Computed values

orthorhombic PdRu₃Sc₄ (#65) by DFT-PBEsol -> density of states within about 0.4 eV of the Fermi level 0.592 states/eV per atom
Hf4Mo (C2/m) by vdW-DF-cx -> density of states within about 0.2 eV of the Fermi level 1.027 states/eV per atom
tetragonal Sn₂AlAu₉ (#123) by N12 -> density of states within about 0.4 eV of the Fermi level 0.333 states/eV per atom
UGe2 (Cmmm), +1.5% biaxial strain in the (100) plane by DFT (r2SCAN) -> computed band gap 0.00 eV; vs measured: unstrained UGe2 (Cmmm): band gap = 0 eV (a metal, no gap)
ScAuHg (P4/mmm) by optB88-vdW -> density of states within about 0.2 eV of the Fermi level 0.509 states/eV per atom
trigonal Ni₃Co₅Ru₂ (#156) by DFT (r2SCAN) -> formation energy 0.11 eV/atom
Ta2Ir5RuSi4 (I4/mmm) by vdW-DF2 -> density of states within about 0.4 eV of the Fermi level 0.432 states/eV per atom
tetragonal Pt₂NbLi (#123) by DFT (LDA) (remark: doubtful: it includes the strain energy of another functional's geometry) -> formation energy -0.64 eV/atom
tetragonal Al₃Hf₅ (#140) by DFT (r2SCAN) -> density 10.25 g/cm³, mean distance to the nearest neighbour 2.814 Å, lattice constant a 10.83 Å, lattice constant c 5.381 Å, mean distance from the Hf site to its first shell of neighbours 3.167 Å
orthorhombic PbCd₃Se₂Te₂ (#42) by hybrid DFT (HSE06) -> computed band gap 1.77 eV
triclinic ZnAs₂F₁₂ (#2) by M06-SX -> computed band gap 7.65 eV
Zr3TiO8 (P-43m) by HSE12 (remark: doubtful) -> hole mass (harmonic mean over directions) 2.298 m_e
In2ScAlO6 (C2/m) by WC -> mean electron effective mass 0.30 m_e
monoclinic Ti₃HfSi₂Ge₂ (#6) by DFT-PBEsol -> formation energy -0.77 eV/atom
CoIn2Ni2 (I4mm) by DFT-PBEsol -> density 9.645 g/cm³, mean distance to the nearest neighbour 2.584 Å, lattice constant a 3.034 Å, lattice constant c 15.18 Å, mean distance from the In site to its 12 nearest neighbours 2.775 Å
monoclinic Bi₆Se₅ (#12) by DFT (r2SCAN) (remark: without LO-TO splitting) -> highest zone-center phonon frequency 135 cm-1
monoclinic C₂F₃N (#14), 1.5 GPa by rVV10 (remark: doubtful: the cell isn't fully relaxed) -> volume 12.7 Å³/atom
CrTiNbN3 (P3m1), +2.25% biaxial strain in the (10-10) plane by DFT-PBEsol -> net magnetic moment 0.39 μB/atom
monoclinic CsBrI₆ (#12) by RS-DDH -> computed band gap 1.87 eV
PtTeO (P4/mmm) by DFT (r2SCAN) -> formation energy -0.02 eV/atom
monoclinic Au₆Pd₂Cr (#12) by DFT (r2SCAN) -> density of states within about 0.2 eV of the Fermi level 0.398 states/eV per atom, spin polarisation near the Fermi level 25.13 %, largest spin moment on one atom 3.767 μB
L12 Cu3Al (Pm-3m) by DFT (r2SCAN) -> volume 12.1 Å³/atom
cubic SnRuLa₃ (#221) by SCAN -> density of states within about 0.2 eV of the Fermi level 0.516 states/eV per atom
NaAl2TaO6 (R-3) by hybrid DFT (HSE06) -> density 5.375 g/cm³, mean distance to the nearest neighbour 1.882 Å, lattice constant a 5.136 Å, lattice constant c 14.36 Å, mean distance from the Na site to its 6 nearest neighbours 2.298 Å
Fe2PtMn3Ni2 (R3m) by PET-OMat-S (machine-learned potential) -> bulk modulus 127 GPa
tetragonal CuAg₂Sr₂O₂Se₂ (#139) by DFT-PBEsol -> density of states within about 0.2 eV of the Fermi level 0.228 states/eV per atom
rhombohedral Ga₁₃C₂ (#166) by DFT (r2SCAN) -> density 5.303 g/cm³, mean distance to the nearest neighbour 2.129 Å, lattice constant a 7.552 Å, lattice constant c 17.70 Å, mean distance from the Ga site to its first shell of neighbours 2.530 Å
alpha-molybdenum monoboride by r²SCAN+rVV10 -> volume 10.2 Å³/atom; vs measured: volume = 10.23 Å³/atom (diffraction)
monoclinic AlGa₂P₃ (#8) by DFT (r2SCAN) -> lattice constant a 14.32 Å, lattice constant b 3.849 Å, lattice constant c 9.199 Å, density 3.531 g/cm³, mean distance to the nearest neighbour 2.360 Å, β of the conventional cell 105.9 °
tetragonal GaInCu₂Ni₄ (#139) by rev-vdW-DF2 -> formation energy -0.15 eV/atom
rhombohedral Cd₅SSeTe₃ (#160), R3m ordering, 29% unlike pairs by vdW-DF (remark: doubtful: it includes the strain energy of another functional's geometry) -> energy relative to the R3m order with 14% unlike pairs 0.836 meV/atom
C8H6S2 (P21/c), +1.2% shear strain between [001] and [010] by rVV10 -> lowest optical phonon at the zone centre (negative if imaginary) 35.76 cm⁻¹